Simulation summary

FrCs2I3Br6 (space group C2/m) | DD-RSH-CAM | theoretical lowest direct bandgap: 4.101 eV
ScIn2SbTe6 (space group Pm) | rVV10 | bulk modulus K: 31 GPa
Sc2SnTe (space group R3m) | r2SCAN (remark: doubtful) | ρ(300 K): 42.2 uOhm cm
CuGaSe2 (space group P42/m) | HSE06 | theoretical energy gap: 2.89 eV; vs experiment: CuGaSe2 (I-42d): band gap = 1.63 eV
monoclinic wolframite-type CuWO4, biaxially strained by +2% in the (010) plane | HSE06 (remark: not the ground state; without LO-TO splitting) | maximum zone-center phonon frequency (no LO-TO splitting): 958 cm⁻¹; vs experiment: unstrained CuWO4 (P-1): highest zone-centre phonon = 905.9 cm⁻¹ (single crystal, Raman scattering)
CoIr5 (space group P4/mmm) | PBEsol | magnetization M: 0.24 μ_B/atom
Ag2HgSiTe4 (space group I-42m) | mBJ (remark: doubtful) | hole eff. mass (directional harmonic avg.): 0.230 m_e
ZrTi2SnS8 (space group P2/m), +1.5% biaxial strain in the (001) plane | r²SCAN+D3(BJ) | average volume per atom: 21.6 Å3/atom
ordered TlBr0.6I0.4 (space group C2/m) | r2SCAN | enthalpy of formation: -0.97 eV per atom
Hg2Cd4TeSSe4 (space group Cm) | HSE06 | hole eff. mass (directional harmonic avg.): 0.181 m_e | HgCd2SSe2–HgCd2TeSe2 mixing energy (P3m1 endmembers as reference): 1.376 meV atom⁻¹
LaPbSbO6 (space group P312) | mBJ | theoretical energy gap: 3.44 eV
Sc2S (space group P-3m1) | TM | electronic DOS in a window of about ±0.2 eV centered on the Fermi energy: 1.018 states/eV per atom | mean Fermi velocity ⟨vF⟩: 2.205 10⁵ m/s
GeCu2O4 (space group Fddd), biaxially strained by +2% in the (110) plane | HSE06 | theoretical lowest direct bandgap: 3.675 eV | maximum site-projected spin moment: 0.760 μ_B | energy relative to the unstrained structure: 4.359 meV atom⁻¹ | average in-plane stress (tensile positive): 3.139 GPa; vs experiment: GeCu2O4 (I41/amd): ordered moment = 0.89 μB (for Cu, roughly, at 2 K, by neutron diffraction, on a powder)
BeCd4Se5 (space group I-4) | r2SCAN | theoretical energy gap: 1.49 eV
Zn2HfO4 (space group C2/m), biaxially strained by +0.5% in the (010) plane | DD-RSH-CAM+SOC | theoretical energy gap: 6.12 eV
Sn2PtS3Se3 (space group Cm), under 2 GPa | r²SCAN+rVV10 | maximum first-shell bond length around platinum: 2.513 Å | (V − V0)/V0: -5.662 %
B3N2As (space group P3m1) | r2SCAN | ρ(300 K): 26.6 uOhm cm
AgMnO2 (space group C2/m), biaxially strained by +1% in the (100) plane | LDA (remark: not the ground state) | magnetization M: 0.98 μ_B/atom
HfTa2Mo (space group P4/mmm) | PBEsol | average volume per atom: 17.9 Å3/atom
SrLaRu2Ge2 (space group P4mm) | PBEsol | ab-plane ρ × λ: 22.36 10⁻¹⁶ Ω m² | out-of-plane (c-axis) ρλ product: 16.02 10⁻¹⁶ Ω m² | Poisson's ratio (Voigt–Reuss–Hill average): 0.249 | vL (polycrystal): 3.888 km s⁻¹ | S-wave velocity of the polycrystalline material: 2.246 km s⁻¹ | ΘD (elastic): 265.1 K
NiZrF6 (space group Fm-3m), biaxially strained by -1.5% in the (001) plane | BLYP+U+SOC | magnetization M: 0.25 μ_B/atom
BaZnGa2Al (space group I-4m2), +2% [001] uniaxial strain | PBEsol | wavenumber of the lowest-lying optical phonon at the Brillouin zone centre (negative if imaginary): 75.50 cm⁻¹
NiAu (space group R-3m) | PBEsol | magnetization M: 0.19 μ_B/atom
ordered HgS0.5Se0.5 (space group P-4m2) | PET-MAD-S 1.6 (machine-learned potential) | enthalpy of formation: -0.24 eV per atom